PBE predicts that RhPdLiF6 [R3] has a highest magnetic moment on any atom of 1.22 μ_B, a μ0M of 0.20 T and an energy by which FM order is favored over the best competing order of 9 meV per magnetic atom.

In experiments on CoFe2O4 (Fd-3m), the saturation magnetisation is 0.53 T (spinel, saturation). r²SCAN+U gives spinel CoFe2O4 [Fd-3m] a highest magnetic moment on any atom of 4.00 μ_B, a μ0M of 1.08 T and an energy by which FM order is favored over the best competing order of -93.1 meV per magnetic atom.

r2SCAN predicts that V2BaOF6 [Cc] has a highest magnetic moment on any atom of 1.49 μ_B, a μ0M of 0.36 T and an energy by which FM order is favored over the best competing order of 2 meV per magnetic atom.

r²SCAN+U predicts that CoFeF6 [P-1] has a highest magnetic moment on any atom of 4.05 μ_B, a μ0M of 0.00 T and an energy by which FM order is favored over the best competing order of -184 meV per magnetic atom.

In the lab, MnTe (P63/mmc) shows an ordered moment of 5 μB (NiAs type, for Mn). r2SCAN gives α-MnTe [P63/mmc] a highest magnetic moment on any atom of 4.38 μ_B, a μ0M of 0.00 T and an energy by which FM order is favored over the best competing order of -151 meV per magnetic atom.

r2SCAN gives Be2Pd2Co [I4/mmm] a highest magnetic moment on any atom of 0.67 μ_B, a μ0M of 0.14 T, a modulus of the electron spin polarization P(EF) of 22 % and an energy by which FM order is favored over the best competing order of 2 meV per magnetic atom.

r2SCAN gives Ba3SrCuO5 [Cmcm] a highest magnetic moment on any atom of 0.49 μ_B.

r2SCAN predicts that AgNa2F4 [P21/c] (remark: the magnetic order is undecided) has a highest magnetic moment on any atom of 0.57 μ_B, a μ0M of 0.00 T and an energy by which FM order is favored over the best competing order of 0.0 meV per magnetic atom.

r²SCAN+U predicts that TaMnBr6 [P-31m] (remark: the magnetic order is undecided) has a highest magnetic moment on any atom of 4.48 μ_B, a μ0M of 0.18 T and an energy by which FM order is favored over the best competing order of 0.2 meV per magnetic atom.

In experiments on MnBiO3 (monoclinic distorted perovskite, C2/c), the saturation moment per atom is 0.72 μB (ceramic, 5 K, magnetometry). In experiments on MnBiO3 (monoclinic perovskite, C2), the ordered moment is 3.2 μB (for Mn, 20 K, neutron powder diffraction). r²SCAN+U+rVV10 gives MnBiO3 [Cc] a highest magnetic moment on any atom of 3.47 μ_B, a μ0M of 0.76 T, a modulus of the electron spin polarization P(EF) of 100 % and an energy by which FM order is favored over the best competing order of 63 meV per magnetic atom.

r²SCAN+U gives Mn2VOF5 [Pmn21] (remark: the magnetic order is undecided) a highest magnetic moment on any atom of 4.14 μ_B, a μ0M of 0.21 T and an energy by which FM order is favored over the best competing order of -12 meV per magnetic atom.

r²SCAN+U+rVV10 gives Fe3Rb5Cl12 [Fmm2] a highest magnetic moment on any atom of 4.01 μ_B, a μ0M of 0.00 T and an energy by which FM order is favored over the best competing order of -89 meV per magnetic atom.

r²SCAN+rVV10 gives Fe2TeO5 [P21] a highest magnetic moment on any atom of 3.70 μ_B, a μ0M of 0.00 T and an energy by which FM order is favored over the best competing order of -239 meV per magnetic atom.

r2SCAN gives Cd2PtEuGe [I4mm] a highest magnetic moment on any atom of 6.79 μ_B, a μ0M of 0.00 T, a modulus of the electron spin polarization P(EF) of 0.0 % and an energy by which FM order is favored over the best competing order of -3 meV per magnetic atom.

r²SCAN+U predicts that FeNiMgO4 [C2/m] (remark: the magnetic order is undecided) has a highest magnetic moment on any atom of 3.98 μ_B, a μ0M of 0.79 T, a modulus of the electron spin polarization P(EF) of 50 % and an energy by which FM order is favored over the best competing order of -0.8 meV per magnetic atom.

r2SCAN gives FeCuTlLiSe3 [Pma2] a highest magnetic moment on any atom of 3.29 μ_B, a μ0M of 0.00 T and an energy by which FM order is favored over the best competing order of -405 meV per magnetic atom.

r²SCAN+rVV10 gives TaTiO4 [Cmmm] a highest magnetic moment on any atom of 0.47 μ_B, a μ0M of 0.15 T, a modulus of the electron spin polarization P(EF) of 74 % and an energy by which FM order is favored over the best competing order of 22 meV per magnetic atom.

r²SCAN+U predicts that FeCrO3 [P21/c] has a highest magnetic moment on any atom of 3.88 μ_B, a μ0M of 0.00 T and an energy by which FM order is favored over the best competing order of -134 meV per magnetic atom.

r2SCAN predicts that Eu2KF7 [Cmmm] has a highest magnetic moment on any atom of 5.85 μ_B.

PBE predicts that Li-aegirine (FeLiSi2O6) [C2/c] has a highest magnetic moment on any atom of 3.72 μ_B, a μ0M of 0.00 T and an energy by which FM order is favored over the best competing order of -35 meV per magnetic atom.

r2SCAN predicts that Cu2KF6 [I41/amd] has a highest magnetic moment on any atom of 0.98 μ_B, a μ0M of 0.00 T, a modulus of the electron spin polarization P(EF) of 0.0 % and an energy by which FM order is favored over the best competing order of -41.8 meV per magnetic atom.

r²SCAN+rVV10 gives SnCoY [P-62m] a highest magnetic moment on any atom of 1.46 μ_B, a μ0M of 0.00 T, a modulus of the electron spin polarization P(EF) of 0.0 % and an energy by which FM order is favored over the best competing order of -6.5 meV per magnetic atom.

r²SCAN+U gives Mn2FeO6As [P-1] a highest magnetic moment on any atom of 4.09 μ_B, a μ0M of 0.00 T and an energy by which FM order is favored over the best competing order of -139 meV per magnetic atom.

r2SCAN predicts that NbV2O6 [P42/mnm] has a highest magnetic moment on any atom of 1.17 μ_B, a μ0M of 0.37 T and a modulus of the electron spin polarization P(EF) of 100 %.

r2SCAN predicts that MnLi2N2 [I-42d] has a highest magnetic moment on any atom of 2.47 μ_B, a μ0M of 0.00 T, a modulus of the electron spin polarization P(EF) of 0.0 % and an energy by which FM order is favored over the best competing order of -77.9 meV per magnetic atom.

r2SCAN predicts that AlZr6Si [Pm-3] has a highest magnetic moment on any atom of 0.11 μ_B, a μ0M of 0.10 T, a modulus of the electron spin polarization P(EF) of 18 % and an energy by which FM order is favored over the best competing order of 6 meV per magnetic atom.

r2SCAN predicts that Rh2Cr7Mg [P4/mmm] has a highest magnetic moment on any atom of 2.61 μ_B, a μ0M of 0.00 T and a modulus of the electron spin polarization P(EF) of 0.0 %.

r2SCAN predicts that FeMn3Nb2 [Ama2] has a highest magnetic moment on any atom of 2.90 μ_B, a μ0M of 0.00 T, a modulus of the electron spin polarization P(EF) of 0.0 % and an energy by which FM order is favored over the best competing order of -70 meV per magnetic atom.

r²SCAN+U predicts that MnGeO4 [I41md] has a highest magnetic moment on any atom of 2.56 μ_B, a μ0M of 0.00 T and an energy by which FM order is favored over the best competing order of -11.6 meV per magnetic atom.

r2SCAN predicts that AlUPa2 [P42/mmc] has a highest magnetic moment on any atom of 1.67 μ_B, a μ0M of 0.00 T, a modulus of the electron spin polarization P(EF) of 0.0 % and an energy by which FM order is favored over the best competing order of -48 meV per magnetic atom.

r2SCAN predicts that Cr2SeS2 [P-1] has a highest magnetic moment on any atom of 2.71 μ_B, a μ0M of 0.00 T and an energy by which FM order is favored over the best competing order of -8 meV per magnetic atom.

r2SCAN predicts that Be2ScGdSi2 [P-6m2] has a highest magnetic moment on any atom of 7.17 μ_B, a μ0M of 0.90 T, a modulus of the electron spin polarization P(EF) of 8 % and an energy by which FM order is favored over the best competing order of 24 meV per magnetic atom.